Computed values

r²SCAN ΔSCF on r²SCAN+rVV10 geometries predicts that a surface Ti atom (bonded to 5 N, and to Cl of the adsorbate; 0.1 Å below the adsorbate-free surface's top heavy atom) beside intact adsorbed AlMe2Cl on clean (100)-oriented TiN surface (coverage 0.86 per nm²) (remark: its lab check passed, but had no case like this) has a Ti 2p3/2 relative binding energy (substrate line set to zero) of 0.09 eV, a Ti 2p3/2 core-level shift excluding final-state screening, relative to the same line of the substrate of 0.19 eV and a screening component of the substrate-referenced titanium 2p3/2 binding-energy shift of -0.10 eV.
When IrSi (Pnma) is measured, the work function is 5.08 eV (photoemission in UHV). rev-vdW-DF2 gives the (100) surface plane of IrSi (iridium monosilicide) in Pnma (outer planes as cut: Ir2/Si/Si/Ir2 at depths of 0.0/1.0/1.8/2.8 Å, axes: 5.6 × 3.3 × 6.3 Å) (remark: not checked against measurements) a vacuum work function of 5.28 eV.
PBE0-D3(BJ)/SMD//B3LYP-D4 predicts that the cleavage of the Ga–O bond in the Ga(OH)2(H2O)–OSn(OH)3 cluster (a model of In, Ga, Zn or Sn oxide, e.g. IGZO or ITO) by aqueous H3PO4 (3 further explicit waters, etchant at 1 mol/L, a path on which the metal first binds the new group) (remark: this method missed its lab check; rough, as its top isn't a saddle; the metal has fewer neighbors than in many solids, so may react far more easily than its film; the metal may hold too few waters; ωB97M-V's barriers on metals are below measured ones; forms with a further bridge, which can be much lower, were left out) has a largest free energy barrier at 25 °C measured from the reactants or any preceding minimum of 28.7 kJ mol⁻¹ and a log10 k (Eyring, per bond, k in s⁻¹, 25 °C, 1 M etchant) of 7.8.
r²SCAN ΔSCF on r²SCAN+rVV10 geometries gives a Br atom (bonded to Al) of intact adsorbed AlBr3 on bare Cu(111) slab (coverage 1.14 per nm²) (remark: its lab check passed, but had no case like this) a Br 3d5/2 core-level binding energy (CLBE, Fermi-level reference, aligned to one measured peak) of 68.99 eV.
DD-PBE0 on HSE06 geometries gives the Sn-O pair (Sn(Ga)–O(i)) in InGaZnO4 (IGZO) in P2/m (Ga and Zn ordered in rows, charge 0, spin 1/2, about C1 symmetry, nucleus: Zn with 5 O at 1.94 to 2.14 Å, 2.14 Å from the atom with the most spin, mean of 2 alike) (remark: this charge is never the stable one; the isotropic part lacks core polarization) an isotropic hyperfine coupling constant of ⁶⁷Zn of -24.5 MHz and a b(⁶⁷Zn) (hyperfine convention A∥ = a + 2b) of 0.81 MHz.
r²SCAN-D4/SMD//B3LYP-D4 predicts that the aqueous oxidation of the Si-Si bond of SiF-Si at a corner of a ten-atom cage cut from silicon and capped with H, as on a (111) face (a cluster model of silicon) by H2O2 (3 further explicit waters, etchant at 1 mol/L, multistep oxidation) (remark: this method missed its lab check) has a largest free energy barrier at 25 °C measured from the reactants or any preceding minimum of 54.1 kJ mol⁻¹ and a log10 k (Eyring, per bond, k in s⁻¹, 25 °C, 1 M etchant) of 3.3.
r²SCAN+rVV10 predicts that h-BN-like GaN with 4.17% Yb substitution on the cation sublattice, layers constrained to be planar (stress-free, one quasi-random Ga46Yb2N48 cell) (remark: not checked against measurements) has an energy above the wurtzite phase of 454.2 meV per formula unit.
HISS gives O_i in a-In-Ga-Zn-O (In:Ga:Zn = 2:3:1) (at a site where it rests at charge 0 as a peroxide ion, with O bonded to Ga at 1.94 Å, In at 2.12 Å, and O bonded to Ga at 2.00 Å, In at 2.61 Å) (remark: a learned potential made the glass; not checked against measurements, and a related check on crystals missed; a single hole may be bound too weakly; one site in one model; includes a lasting rearrangement of the glass) an acceptor level (0/-) below Ec of 1.52 eV, a double acceptor level (-/2-) below Ec of 2.38 eV, an acceptor level (0/-) above Ev of 2.04 eV and a double acceptor level (-/2-) above Ev of 1.19 eV.
HSE gives Ir at the In position (Ir(In)) in InP (indium phosphide) (net spin 0 μB at charge +2 and 1 μB at charge +1) (remark: from an extrapolated curve; such barriers missed their lab check, and real ones can be far lower) an electron capture barrier Eb (classical, CCD, initial charge state q = +2) of 0.91 eV.
LAK on r²SCAN geometries predicts that a Zn atom (bonded to 4 O; 3.66 Å from the defect) at interstitial H (charge +1; as a hydroxyl; nearest metals In at 2.3 Å, In at 2.5 Å, In at 2.6 Å, Ga at 2.6 Å and In at 3.2 Å) in amorphous phase of In-Ga-Zn-O with 5:1:3 cation stoichiometry (remark: such values missed their lab check; a learned potential made the glass) has an electric quadrupole interaction constant C_Q(⁶⁷Zn) of -24.8 MHz.
optB88-vdW//r²SCAN+rVV10 gives the reaction O-H* + HfCpCl3 → O-HfCl3* + CpH (HfCpCl3 = trichloro(cyclopentadienyl)hafnium) on amorphous MoO3 slab with a surface OH density of 4.1 per nm², modeling the native oxide on molybdenum (1.46 nm² cell) (remark: not checked against measurements; one patch of a glass that a learned potential made) a ΔEr for forming the adsorbed products from the non-interacting reactants of -0.76 eV, an overall reaction energy, separated reactants to separated products of -0.31 eV, a reaction energy from the separated reactants to the separated products, with the surface annealed of -0.58 eV and a gaseous product desorption energy of 0.45 eV.
r²SCAN+rVV10 gives (cyclopentadienyl)tris(dimethylamido)hafnium adsorbed on a full inhibitor layer of 3-hexyne (bound by hexyne + H* → C6H11*; 2.5 per nm²), less one molecule per cell, on a-HfO2 (6.7 OH/nm²) (1.19 nm² cell) (remark: one patch of a glass that a learned potential made) a shortest H–O distance between the molecule and the surface (H in the molecule, O in the surface) of 2.16 Å, a height of the precursor Hf atom above the topmost heavy atom of the undisturbed layer of 0.2 Å and a Bader charge of the adsorbate of 0.02 e.
HSE gives MoSi2N4 (monolayer, freestanding) with O in place of one inner N atom (remark: a shallow level, mostly set by the cell's size; depends on the cell's size; such values missed their lab check) a donor level (+/0) above Ev of 1.78 eV, a donor level (+/0) below Ec of 0.50 eV and an ε(+1/0) vs. vacuum of -4.01 eV.
LC-ωPBE-D3(BJ)/SMD//B3LYP-D4 with no outer waters predicts that the aqueous conversion of [Cu(C2H4N4)(H2O)5]²⁺ (octahedral, doublet, ligand bound by 1 ring N, protonated at ring N) to [Cu(C2H4N4)(H2O)4]²⁺ (square pyramidal, doublet, ligand bound by 1 ring N, protonated at ring N) (balanced by liquid water; ligand, in any protonation state: 3-amino-1,2,4-triazole) (remark: not checked against measurements) has a standard-state Gibbs free energy change (25 °C) of 2.7 kJ mol⁻¹.
a collision-limit estimate on ωB97M-V//PBE0-D3(BJ) predicts that the gas-phase reaction MoCl3(OiPr)2 → MoCl3(OiPr) + OiPr (remark: not checked against measurements; unsure, as CCSD(T) disagrees) has a common logarithm of an upper bound on the high-pressure-limit rate constant in s⁻¹ at 200 °C of -7.6, a common logarithm of an upper bound on the high-pressure-limit rate constant in s⁻¹ at 300 °C of -2.7 and a common logarithm of an upper bound on the high-pressure-limit rate constant in s⁻¹ at 400 °C of 0.7.
ωB97M-V/SMD//B3LYP-D4 gives the acidic hydrolysis of SiCl2(OH)-Cl with H3O⁺ in aqueous solution (Si–Cl bond scission) (3 further explicit waters, etchant at 1 mol/L, associative path) (remark: this method missed its lab check; probably too high, as the hydronium must stay beside the bond) an electronic part (gas phase) of the Gibbs activation barrier at 25 °C of 50.6 kJ mol⁻¹, a continuum solvation contribution to the Gibbs energy of activation at 25 °C of -50.2 kJ mol⁻¹, a ZPE part of the Gibbs barrier (25 °C) of 12.9 kJ mol⁻¹, a thermal enthalpy contribution to the Gibbs free energy of activation at 25 °C of -4.6 kJ mol⁻¹ and a -TΔS term in the Gibbs free energy barrier at 25 °C of 62.6 kJ mol⁻¹.
HSE06 ΔSCF on r²SCAN+rVV10 geometries predicts that a Zr atom (in C4H13N2Zr; bonded to H and 2 N, and to 2 O of the surface) of the adsorbed product of the step O-Zr(NMe2)3* → O-ZrH(NMe2)2* + MeN=CH2 (earlier: Zr(NMe2)4 binds at O-H and loses NMe2 as HNMe2) on SiO2(101) (α-cristobalite, single SiOH: 4.9 nm⁻²) (coverage 0.61 per nm²) (remark: its lab check passed, but had no case like this; its calibration, in a metal, may not carry over; the product may have lower forms; less sure for a transition metal in a compound) has a Zr 3d5/2 binding energy (referenced to the vacuum level of the adsorbate-free surface, calibrated to one measured line) of 186.11 eV.
ωB97M-V//ωB97X-D3(BJ) gives gaseous TaCl4(OAc) (name: (acetato)tetrachlorotantalum) a ΔE_relax (cation, neutral geometry → cation geometry) of -1.10 eV and an energy change of the anion on relaxation from the neutral geometry of -0.29 eV.
PBE0-D3(BJ)//ωB97X-D3(BJ) predicts that the gas-phase reaction e + HfCl → Cl⁺ + Hf + 2e (remark: not checked against measurements; an atom's spin-orbit lowering may be too small) has a thermodynamic threshold (T = 0 K) of 18.02 eV.
r²SCAN predicts that the polar Pca2₁ phase of Hf0.5Zr0.5O2 with 6.25 cat.% Eu and compensating vacancies on 1.56% of O sites (stress-free, one quasi-random Hf15Zr15Eu2O63 cell) (remark: not checked against measurements) has a unit-cell dimension a of 5.286 Å, a b-axis length of 5.072 Å and a unit-cell edge c of 5.111 Å.
rev-vdW-DF2 predicts that a 5-atom copper cluster adsorbed on the (2×1)-reconstructed Si(100) surface passivated by one NH2 and one H per dimer, with all NH2 aligned on one side of the row (lowest form found, unreacted with the surface) (remark: the same calculation in r2SCAN+rVV10 missed its lab check; an atom lies within the surface; may include a change of the surface itself; includes the cost of raising sunken adatoms to the surface; rests on an intact structure that is metastable against reacting with the surface) has an island binding energy per atom with respect to well-separated adatoms (> 0 if bound) of 0.75 eV and an energy required to detach a single atom from the cluster onto the bare surface as an isolated adatom of 1.07 eV.
r²SCAN predicts that H_i in a-In-Ga-Zn-O (In:Ga:Zn = 1:3:6) (charge +1, as a hydroxyl whose O is bonded to Ga at 1.99 Å, Zn at 2.03 Å, Zn at 2.15 Å, with the next O 2.54 Å from H) (remark: a learned potential made the glass; this method's wavenumbers just missed their lab check) has an O-H stretching frequency in the harmonic approximation of 3718 cm^-1, an O-H bond length of 0.969 Å and a q_Bader(H) of 0.59 e.
r²SCAN+rVV10 predicts that an unsupported ultrathin film of alpha-phase Al2O3 (corundum, R-3c) consisting of 8 cation layers parallel to (01-12) (indexed on a 4.8 × 4.8 × 13.0 Å cell, with 2 HF taken up on each face per 24 Å² cell) (remark: not checked against measurements) has an in-plane surface stress τ in the direction of the 4.75 Å cell vector (positive in tension) of 0.68 N/m, a surface stress τ transverse to the 4.75 Å unit-cell edge (τ > 0 tensile) of -0.37 N/m and an absolute in-plane shear surface stress parallel to the 4.75 Å cell edge of 0.00 N/m.
PBEsol + dilute-defect thermodynamics with r²SCAN vibrations predicts that Pt on Al's site in Pt2Al3 in P-3m1 (site of multiplicity 2 and symmetry 3m.) (remark: not checked against measurements) has a log10 of the equilibrium defect concentration per lattice site at 400 °C in the stoichiometric crystal of -18.0, a log10 of the equilibrium defect concentration per lattice site at 400 °C with 0.2 at.% excess Al of -27.4 and a log10 of the equilibrium defect concentration per lattice site at 400 °C with 0.2 at.% excess Pt of -7.5.